Computed values

formula	space group	case	functional	result	observed
Lu2CuAl3	Cm	-	MACE-MPA-0 (machine-learned potential)	isotropic shear modulus μ (Hill approximation) 44.90 GPa; modulus of elasticity (Hill average) 114.0 GPa; Voigt-Reuss-Hill Poisson ratio ν$_{VRH}$ 0.269; polycrystalline P-wave velocity 4.484 km s⁻¹; transverse elastic wave velocity in the polycrystal 2.521 km s⁻¹; Debye temperature from elastic constants 311.0 K	-
Ba2Sr2As2O	I4/mmm	-	AK13	calculated E$_g$^dir 1.810 eV	-
tetragonal Bi$_2$O$_2$Se	I4/mmm	uniaxial [100] strain of +0.5%	r2SCAN	average volume per atom 19 Å3/atom	unstrained Bi2O2Se (I4/mmm): volume = 18.49 Å³/atom (diffraction)
orthorhombic ordered In$_{0.75}$Ga$_{0.25}$P$_{0.25}$As$_{0.75}$	Amm2	-	LDA	average volume per atom 26 Å3/atom	-
YTi2TaO8	I-4m2	-	r2SCAN	harmonic average of the effective mass of holes over crystal directions 4.986 m_0	-
triclinic AsPO$_2$F$_6$	P-1	-	r2SCAN+D3(BJ)	average volume per atom 13 Å3/atom	-
tetragonal TiPt$_8$	I4/mmm	-	EAM (force field)	average volume per atom 15 Å3/atom	volume = 14.96 Å³/atom (diffraction)
Na2PdF3Br	Amm2	-	HSE06	electron band mass 0.84 m_0	-